Simulation summary

crystal  space group  system  functional  remark  mean atomic volume [Å^3/atom]  experiment
PtSnS4  C2/m, #12  -  rVV10  doubtful: it relaxed to a cell whose proportions differ from the given one's by over 8%  21.6  -
MgHg2Zn3Se6  P3m1, #156  -  r²SCANh  -  25.4  -
Cr3Si-type V3Pt  -  +1.5% uniaxial strain along [110]  r²SCAN+SOC  -  13.7  unstrained V3Pt (Pm-3n): volume = 13.95 Å³/atom (diffraction)
ordered Cd0.2Zn0.8Te  P3m1, #156  +1% biaxial strain in the (0001) plane  DFT-r2SCAN  -  30.3  -
In2Sn  P6_3/mmc, #194  -  MACE-MPA-0 (machine-learned potential)  -  27.5  -
ordered Sr0.75Ca0.25O  Pm-3m, #221  -1% uniaxial strain along [001]  rigid-ion Morse (force field)  -  16.1  -
TmBi2O4Br  P4/mmm, #123  -0.75% biaxial strain in the (001) plane  PBEsol+U  -  16.7  unstrained TmBi2O4Br (P4/mmm): volume = 16.95 Å³/atom (diffraction)
Nb2MoRu9  P-3m1, #164  -  DFT-r2SCAN  -  14.3  -